Measurements on undoped CaSnO3 (R-3) find a band gap of 4.4 eV (powder, optical absorption). According to MS1, a Se-for-Sn substitution (Se_Sn) in ilmenite-type CaSnO₃ (1 in 6) has a calculated widest gap near the Fermi level of 2.681 eV and a calculated gap between filled and empty levels of 2.681 eV. According to r2SCAN, a Co-for-Au substitution (Co_Au) in Nb₃Au₂ (I4/mmm) (25% Co) has a lattice constant a of 3.347 Å, a lattice constant c of 15.27 Å, a mean distance from the doped site to its 14 nearest neighbours of 2.987 Å and a change in volume per atom of -3.276 %. According to r2SCAN, a Pb-for-Si substitution (Pb_Si) in CaIr₂Si (I4₁/amd) (1 in 8) has a lattice constant a of 4.183 Å, a lattice constant c of 33.93 Å, a mean distance from the doped site to its 5 nearest neighbours of 2.663 Å and a change in volume per atom of 2.915 %. According to r2SCAN+SOC, the (001) surface of Ru₅Pt₄ (I4/mmm) (7.6 Å film) has a calculated band gap of 0.0 eV. According to r2SCAN-L, Ti₄Nb₁₂GaB₁₅ (Fmm2) has a density of states within about 0.4 eV of the Fermi level of 0.308 states/eV per atom. At the vdW-DF-cx level, the (110) surface of MnPtCuAl (F-43m) (8.5 Å film) shows a work function of 4.5 eV. According to PBEsol, the (100) surface of SrCuPtGe₂ (I-4m2) (10.7 Å film) has a surface energy of 1.0 J/m2. At the HSE06 level, the (100) surface of In₃BiTe₄ (I4/mmm) (9.4 Å film) shows a work function of 4.4 eV. According to PBEsol, a Li-for-Zn substitution (Li_Zn) in Cu₃Zn (I4/mmm) (1 in 9) has a substitution energy of 0.2 eV. At the PBEsol level, a neutral Sr-site vacancy (V_Sr) (next to 12 Rh and 4 Sr) in ordered Sr₀.₇₅Ca₀.₂₅Rh₂ (Cm) (36-atom cell) (remark: doubtful: the average over energy may be far from the value at the Fermi level itself, and can even change the other way) shows a density of states within about 0.4 eV of the Fermi level of 1.247 states/eV per atom. According to r2SCAN+D3(BJ), Cs6GaBAs4 (C2) has a calculated band gap of 1.7 eV. According to PBEsol+DMFT, the (100) surface of TiMn₂Ga₅ (I4/mmm) (5.7 Å film) has a largest lasting moment of a d shell in the paramagnet of 3.164 μB and a largest instantaneous moment of a d shell of 3.393 μB.